Calculated properties

DD-r2SCANH predicts that barium lead hafnium oxide (BaPbHf₂O₆) [Imm2] has a theoretical Eg^dir of 5.909 eV. DFT (PBEsol) predicts that intermetallic Mo₂PtRh [Cmmm] has a B0 of 302 GPa. OFR2 gives ScTiB4 [P6/mmm] a density of electronic states g(E) within roughly 0.2 eV on either side of the Fermi level of 0.255 states/eV per atom. DFT (r2SCAN) gives rubidium lithium chloride (RbLiCl₂) [P4/nmm] a volume of 26.0 Å³ per atom. HISS+SOC predicts that Cd₃PbSTe₃ [P3m1] has a conduction-band effective mass of 0.35 m0. CHGNet 0.3.0 (machine-learned potential) gives Sr₂Mn₂OTe₂F₂ [I4/mmm] (uniaxially strained by -1.5% along [110]) an elastic strain energy of 0.804 meV atom⁻¹ and an axial stress under uniaxial loading (tensile positive) of -0.797 GPa. PBEsol+D3 predicts that magnesium zinc sulfide (Mg₃ZnS₄) [Cmmm] has a formation energy from the elements of -1.35 eV/atom. DFT (r2SCAN) predicts that WNbS₂Se₂ [P3m1] (remark: doubtful: it includes the strain energy of another functional's geometry) has a formation energy from the elements of -0.91 eV/atom. HSE12s gives intermetallic MnCo₂Al [Fm3̄m] (+1.6% biaxial (001) strain at constant perpendicular cell length) (remark: doubtful) an elastic strain energy of 4.695 meV atom⁻¹ and an average in-plane stress (tensile positive) of 3.236 GPa. hybrid DFT (HSE06) predicts that GaAl₂BP₄ [R3m] has a theoretical band-gap energy of 1.71 eV. DFT (r2SCAN) gives K2NiF4-type Rb2ZnF4 [I4/mmm] a theoretical band-gap energy of 5.16 eV. hybrid DFT (HSE06) gives BaTa2O6 [P-31m] (+1.6% biaxial strain in the (0001) plane) a theoretical Eg^dir of 5.707 eV. In the lab, unstrained BaTa2O6 (tetragonal, P4/mbm) shows a band gap of 3.8 eV. hybrid DFT (HSE06) gives Pd4Ag3 [I4/mmm] (on the lattice of Au4Ag3) a density of electronic states g(E) within roughly 0.2 eV on either side of the Fermi level of 0.447 states/eV per atom. AM05 predicts that chalcopyrite magnesium silicon arsenide has a theoretical Eg^dir of 1.141 eV. Experimentally, it has an optical gap of 1.83 eV (at an unstated temperature). hybrid DFT (HSE06) predicts that Al3BP4 [P-4m2] has a theoretical band-gap energy of 1.75 eV. DFT (r2SCAN) gives rock-salt TiN [Fm-3m] (+1% biaxial strain in the (001) plane) a volume of 9.6 Å³ per atom. In the lab, unstrained TiN (Fm-3m) shows a volume of 9.49 Å³/atom (diffraction). PET-MAD-S 1.6 (machine-learned potential) predicts that Ga₂AlP₂As [P3m1] has a formation energy from the elements of -0.55 eV/atom. DFT (r2SCAN) gives hcp Co [P63/mmc] a density of electronic states g(E) within roughly 0.4 eV on either side of the Fermi level of 0.832 states/eV per atom, a spin polarization around the Fermi energy of -69.29 % and a largest local spin magnetic moment μ_spin of 1.827 μ_B. In experiments on it, the ordered moment is 1.72 μB (for Co, 0 K, neutron diffraction). PET-OMat-S (machine-learned potential) predicts that LaPtPdIn [R3m] has a single-crystal elastic constant C44 of 26.36 GPa, a Hill-averaged Poisson ratio of 0.340, a polycrystalline longitudinal sound velocity of 3.489 km/s, a transverse wave speed cT in a polycrystalline solid of 1.716 km/s and a Debye temperature from elastic constants of 203.1 K. hybrid DFT (HSE06) predicts that rubidium calcium arsenide (RbCaAs) [P4/nmm] has a ρ of 3.142 g/cc, a mean distance to the closest neighbouring atom of 3.153 Å, a cell length a of 5.158 Å, a length of lattice vector c of 7.965 Å and an average distance from the As site to its 4 nearest neighbors of 2.971 Å. mBJ gives Rb₂Na₂MgZn₃As₄ [Fmm2] a conduction-band effective mass of 0.23 m0. DFT (PBEsol) predicts that strontium titanium niobium oxide (SrTiNb₂O₈) [C2/m] (in the unit cell of SrGeNb₂O₈) has a minimum optical phonon frequency ω_min at the Γ point (imaginary modes negative) of 36.23 cm⁻¹. DFT (r2SCAN) predicts that Mg2Pb3S3Se2 [R-3m] has a volume of 24.1 Å³ per atom. DFT (r2SCAN) predicts that K2WO2F4 [C2/m] (remark: doubtful) has a conduction-band effective mass of 7.31 m0.